Au1 H6 Ta1 (space group R-3m); HSE (remark: doubtful: it includes the strain energy of another functional's geometry); ΔEf: 0.5 eV/atom
Ta5C3P2 (space group R-3m), -3% uniaxial strain along [0001]; PET-OMat-S (machine-learned potential); E_strain: 9.136 meV per atom; axial stress under uniaxial loading (tensile positive): -7.952 GPa
Mn4 Pb1 Sc4 Si3 (space group I4mm), no spin; GGA-PBEsol; mean density of states in a window of roughly ±0.4 eV centred on EF: 0.893 states/eV per atom; energy difference ΔE with respect to the ferromagnetically initialised state: 23.67 meV per Mn atom
Mn1 N2 Sc6 Zn1 (space group R32); r²SCAN; mean density of states in a window of roughly ±0.2 eV centred on EF: 0.617 states/eV per atom; spin polarisation of the electronic states near the Fermi level: -37.40 %; maximum spin magnetic moment on a single atom: 4.136 μ_B
Cr1 N4 Ta4 W3 (space group I4mm), -1.5% biaxial strain in the (001) plane; r²SCAN; V/N: 12 Å³ per atom
Co1 Nb1 Ta2 Zr2 (space group C2/m); PET-OMat-S (machine-learned potential); compression modulus: 152 GPa
C18H10Cl2 (space group P-1); r2SCAN+D3(BJ)-ATM; V/N: 10 Å³ per atom; vs experimental value: volume = 10.80 Å³/atom (293 K, diffraction)
Mg2 O6 Sb1 Sc1 (space group R3); SevenNet-0 (machine-learned potential); ΔEf: -2.5 eV/atom
Al1 In6 Sb7 (space group R3m), -1% uniaxial strain along [0001]; PET-OMAD-S (machine-learned potential); E_strain: 0.801 meV per atom; axial stress under uniaxial loading (tensile positive): -0.726 GPa
2H-tantalum(IV) selenide, -1% uniaxial strain along [11-20]; optB88-vdW; mean density of states in a window of roughly ±0.2 eV centred on EF: 0.827 states/eV per atom
KPuCO5 (space group P63/mmc); HISS; calculated E_gap: 6.1 eV
Cu1 Mn1 Rb1 Te2 (space group I-4m2), +1.2% uniaxial strain along [001]; SCAN+rVV10; calculated E_gap: 0.6 eV